First-principles data

| compound | symmetry | case | method | volume [Å³ per atom] | experimental value |
|---|---|---|---|---|---|
| BaGaBO3F2 | P63/m | - | PET-MAD-S 1.6+D3(BJ) (machine-learned potential) | 12.2 | volume = 12.54 Å³/atom (diffraction) |
| ordered Mg0.5Zn0.5Te | P-4m2 | -2.25% equibiaxial strain in (001) | r2SCAN | 30.5 | - |
| K2AcLaSe4 | P2/m | - | MACE-MPA-0 (machine-learned potential) | 34.2 | - |
| Zr2As2O | C2/m | - | MACE-MPA-0 (machine-learned potential) | 20.2 | - |
| LaClBrI | R3m | - | HSE06+D3 | 35.5 | - |
| LaIrGa3 | I4mm | - | optB88-vdW | 20.5 | - |
| Zn3CdBi2P2N8 | P1 | - | HSE06 | 12.8 | - |
| ordered ZnS0.5Te0.5 | P3m1 | - | r2SCAN+D3(BJ)-ATM+SOC | 23.6 | - |
| LiTiPdAl | F-43m | - | PBEsol | 14.1 | - |
| AgHg2BS4 | I-4 | - | r2SCAN | 20.8 | - |
| ordered Ga0.5Al0.5N | R3m | external pressure of 2 GPa | r2SCAN | 10.8 | - |
| rock-salt SnP | Fm-3m | - | LDA | 20.5 | - |
| Ba2Sb2O7 | Imma | - | MACE-MPA-0 (machine-learned potential) | 15.4 | - |
| Y4AsBiSb2 | Cmmm | -1.2% equibiaxial strain in (001) | PBEsol | 27.3 | - |
| Ag2ZnHfTe4 | I-4 | - | SevenNet-l3i5 (machine-learned potential) | 33.3 | - |
| SrMgAg2Al2 | C2/m | - | PET-MAD-S 1.6 (machine-learned potential) | 22.4 | - |
| YRh2Sn | I4/mmm | - | LDA | 17.2 | - |
| Sn3C | P-3m1 | - | PBEsol | 23.0 | - |
| ThSi2-type YSi2 | - | -3% axial strain in the [100] direction | PET-OMat-S (machine-learned potential) | 19.2 | unstrained YSi2 (P6/mmm): volume = 17.71 Å³/atom (diffraction) |
| HfTa3Pd2Si4 | Cm | - | MACE-MPA-0 (machine-learned potential) | 15.3 | - |
| La4Se3OAt4 | Cm | - | rVV10 | 37.4 | - |
| FeNi2Te4 | C2/m | at 5 GPa | PET-OMat-S (machine-learned potential) | 19.0 | - |
| γ-CuBr | - | external pressure of 0.5 GPa | PBEsol | 21.6 | CuBr (F-43m) at ambient pressure: volume = 23.09 Å³/atom (diffraction) |
| cubic CsK2Sb | - | -2% equibiaxial strain in (001) | AM05 | 39.7 | - |